We ran PET-OMAD-S (machine-learned potential) on the (10-10) surface of Ta2NbC3 in P-3m1 (5.4 Å film) and found that its surface energy is 3.66 J/m2.

When orthorhombic ordered Ba₀.₅Sr₀.₅ZrO₃ in Pmn2₁ is calculated with PBE, the volume is 14.7 Å³/atom.

When monoclinic ordered SiAs₀.₅P₀.₅ in Cm is calculated with PET-OMat-S+D3(BJ) (machine-learned potential), the energy of formation is -0.09 eV/atom.

We ran PBEsol on the trigonal Al₂O₃(0001) surface in P3₁21 (8.3 Å film) and found that its mean distance to the nearest neighbour is 1.711 Å, its distance between the film's outermost nuclei is 6.784 Å and its shortest distance between two atoms is 1.669 Å.

We ran r2SCAN+rVV10 on an atomically thin sheet of monoclinic ordered W₀.₅Mo₀.₅S₀.₅Te₁.₅ in Cm (1 layer) (remark: doubtful) and found that its electron affinity is 4.09 eV.

We ran PW91 on the trigonal Al₂SrSi₂(10-11) surface in P-3m1 (6.5 Å film) (remark: doubtful) and found that its density of states within about 0.2 eV of the Fermi level is 0.058 states/eV per atom.

When a neutral Si interstitial in alpha-Si₃N₄ (28-atom cell) is calculated with HSE06, the calculated widest gap near the Fermi level is 2.139 eV and the calculated gap between filled and empty levels is 1.760 eV. In the lab, undoped Si3N4 (P31c) shows an optical gap of 5.6 eV (powder, diffuse reflectance edge).

When a neutral Zr vacancy defect (site 4 of 4) in monoclinic ordered Hf₀.₁₂₅Zr₀.₈₇₅N in C2/m (32-atom cell, from the pure elements) is calculated with PBE (remark: doubtful), the defect formation energy is 2.42 eV.